Computed values

GGA-PBEsol gives ordered CdSe0.6Te0.4 (space group #160) (+1.5% uniaxial strain parallel to [0001]) a volume of 30.6 A^3/atom.

DFT-LDA gives luzonite-type In3GaAs4 (space group P-43m) a volume of 26.3 A^3/atom.

GGA-PBEsol predicts that chalcopyrite ZnGeP2 (space group I-42d) has a volume of 19.6 A^3/atom. Experimentally, ZnGeP2 (I-42d) has a volume of 20.05 Å³/atom (diffraction).

vdW-DF-cx predicts that Au3Zn (space group #194) has a volume of 16.6 A^3/atom. In the lab, Au3Zn (Cmce) shows a volume of 16.26 Å³/atom (diffraction).

r2SCAN+SOC gives ordered ZnS0.8Te0.2 (space group #160) (external pressure of 1.5 GPa) a volume of 20.8 A^3/atom.

GGA-PBEsol gives GeHfTi (space group #129) a volume of 17.8 A^3/atom.

r2SCAN+D3(BJ) predicts that HNSr (space group #107) has a volume of 14.1 A^3/atom.

MS-PBEl predicts that CdSSeZn (space group #8) (external pressure of 0.5 GPa) (remark: doubtful: the cell isn't fully relaxed) has a volume of 24.3 A^3/atom.

mBEEF gives Cd2S2SeZn (space group #36) a volume of 24.9 A^3/atom.

PET-OMAD-S (machine-learned potential) gives Zr2Ti2AsSb (space group I4mm) a volume of 18.6 A^3/atom.

r²SCAN gives Ag3AlZn2 (space group #65) a volume of 15.7 A^3/atom.

r²SCAN predicts that AgCl5Fr2 (space group #123) has a volume of 35.3 A^3/atom.

r²SCAN gives SrCaCdAsSb (space group Cmc21) a volume of 29.6 A^3/atom.

r²SCAN predicts that La2NiZn (space group #38) (external pressure of 3 GPa) has a volume of 24.0 A^3/atom.

HSE gives B2FeMn (space group #38) ((001)-plane biaxial strain: +3%) a volume of 9.0 A^3/atom.

r²SCAN predicts that ZnGa2SeSTe2 (space group P1) has a volume of 26.7 A^3/atom.